DFT results

compound; space group; functional; result; lab value
rock-salt caesium chloride; No. 225; DFT (r2SCAN); "Hill-averaged Poisson ratio 0.315; longitudinal sound velocity v_l (polycrystalline) 2.664 km/s; S-wave velocity of the polycrystalline material 1.383 km/s; elastic-constant Debye temperature T_D 131.7 K"; "CsCl (CsCl type, Pm-3m): longitudinal speed of sound 2.809 km/s (298 K, Hill average from single-crystal constants, ultrasonic pulse), transverse speed of sound 1.576 km/s (293 K, Hill average from single-crystal constants, ultrasonic pulse); CsCl (Pm-3m): Poisson's ratio 0.264 (isotropic value compiled from measured elastic data), Debye temperature 175 K (from measurements near half the Debye temperature)"
LiH; Fm-3m; DFT (PBEsol); "Hill-averaged Poisson ratio 0.068; longitudinal sound velocity v_l (polycrystalline) 10.82 km/s; S-wave velocity of the polycrystalline material 7.365 km/s; elastic-constant Debye temperature T_D 1203 K"; Poisson's ratio 0.106 (isotropic average of measured elastic constants), longitudinal speed of sound 10.67 km/s (polycrystal, 298 K, 6Li isotope, ultrasound), transverse speed of sound 6.75 km/s (polycrystal, 298 K, 7Li isotope, ultrasound), Debye temperature 1190 K (calorimetric, 7LiH, low-temperature value)
zinc-blende ZnS; F-43m; DFT (PBEsol); "Hill-averaged Poisson ratio 0.309; longitudinal sound velocity v_l (polycrystalline) 5.448 km/s; S-wave velocity of the polycrystalline material 2.864 km/s; elastic-constant Debye temperature T_D 355.9 K"; Poisson's ratio 0.32 (β), longitudinal speed of sound 5.398 km/s (295 K, Voigt-Reuss-Hill average of measured elastic constants), transverse speed of sound 2.56 km/s (sphalerite), Debye temperature 315 K (zincblende)
zinc-blende GaAs; F-43m; DFT (PBEsol); "Hill-averaged Poisson ratio 0.242; empirical Vickers hardness estimate 6.530 GPa; longitudinal sound velocity v_l (polycrystalline) 4.902 km/s; S-wave velocity of the polycrystalline material 2.858 km/s; elastic-constant Debye temperature T_D 333.4 K"; Poisson's ratio 0.25, Knoop hardness 7.35 GPa (Knoop microindentation), longitudinal speed of sound 5.09 km/s (298 K), transverse speed of sound 3.35 km/s (300 K), Debye temperature 344 K (0 K)
perovskite potassium trifluoromagnesate; No. 221; DFT (PBEsol); "Hill-averaged Poisson ratio 0.235; longitudinal sound velocity v_l (polycrystalline) 6.619 km/s; S-wave velocity of the polycrystalline material 3.893 km/s; elastic-constant Debye temperature T_D 551.3 K"; Poisson's ratio 0.234 (perovskite, single crystal, 298 K, Hill average of single-crystal constants, ultrasonic pulse), longitudinal speed of sound 6.683 km/s (perovskite, single crystal, 298 K, Hill average of single-crystal constants, ultrasonic pulse), transverse speed of sound 3.938 km/s (cubic perovskite, 298 K, Hill average of single-crystal elastic constants, ultrasonic pulse), Debye temperature 556.5 K (cubic perovskite, 293 K, from elastic constants, from room-temperature elastic constants, Hill average, ultrasonic pulse)
CsCl-type CaPd; -; DFT (PBE); "Hill-averaged Poisson ratio 0.334; longitudinal sound velocity v_l (polycrystalline) 3.901 km/s; S-wave velocity of the polycrystalline material 1.946 km/s; elastic-constant Debye temperature T_D 231.9 K"; -
rock-salt ScN; Fm-3m; DFT (PBEsol); "Hill-averaged Poisson ratio 0.191; longitudinal sound velocity v_l (polycrystalline) 9.979 km/s; S-wave velocity of the polycrystalline material 6.165 km/s; elastic-constant Debye temperature T_D 905.3 K"; Debye temperature 721 K
rock-salt lead monoselenide; -; DFT (PBEsol); "Hill-averaged Poisson ratio 0.263; longitudinal sound velocity v_l (polycrystalline) 3.361 km/s; S-wave velocity of the polycrystalline material 1.905 km/s; elastic-constant Debye temperature T_D 206.7 K"; Poisson's ratio 0.29 (rock salt, ultrasonic sound velocity), longitudinal speed of sound 3200 m/s (300 K, ultrasonic pulse-echo), transverse speed of sound 1760 m/s (NaCl type), Debye temperature 141 K (rock-salt)